crystal  space group  system  theory  result  expt.
Ba₂O₆PbTi  Fm3̄m  -  DFT-HSE06  calculated band gap 2.95 eV  -
Ba₂Se₃Te₃  Cm  -  DFT-r2SCAN  calculated band gap 1.25 eV  -
Li3In17N18  Pm  -  DFT-HSE06  calculated least direct gap 0.80 eV  -
MoS₄Ta₂Te₂  R3̄m  -  r2SCAN+rVV10  calculated band gap 0.00 eV  -
Pt₇Sb  Fm3̄m  -  r2SCAN+rVV10  calculated band gap 0.00 eV  -
Ca₄OP₂  I4/mmm  -  DFT-r2SCAN  formation energy -1.91 eV per atom  -
Ba2BiRuO6  P63/mmc  (10-10) surface  DFT-r2SCAN  ionization energy 3.94 eV  -
(111)-oriented Be₂NiPt surface  Fm3̄m  non-spin-polarized  DFT-r2SCAN  work function 4.78 eV  -
(010)-oriented LiO₆SbSnZn surface  Pnn2  atoms: as cut  r2SCAN+rVV10  semilocal ionisation energy 8.96 eV; semilocal electron affinity 6.22 eV  -
Mg₁₀Sb₂Te₇  I4̄m2  -  r2SCAN+rVV10  volume 32.2 Å³ per atom  -
Br₂Se₃Zn₄  I4̄m2  -  r2SCAN+rVV10  magnetic moment 0.00 μB per atom  -
Ba₃O₉Y₄  R3  -  DFT-HSE06  calculated band gap 5.18 eV  band gap = 5.59 eV (powder, diffuse reflectance)